Computed values

GFN1-xTB (tight binding) run on TaW3Se8 (#187) finished: density of states within about 0.4 eV of the Fermi energy = 0.280 states/eV per atom
GLLB-SC run on Ag2GeS3 (Cmc21) finished: calculated minimum direct band gap = 1.360 eV [measured: smallest direct gap 2.13 eV (powder, UV-vis diffuse reflectance)]
GGA-PBE run on Hf2ZrS6 (#12), ultrathin sheet, number of layers: 1 finished: calculated minimum direct band gap = 1.281 eV
GGA-PBE run on bcc Fe finished: density of states within about 0.4 eV of the Fermi energy = 0.926 states/eV per atom, spin polarisation in the vicinity of the Fermi level = 30.90 %, maximum local spin moment = 2.175 μB [measured: ordered moment 2.2 μB (for Fe, neutron scattering)]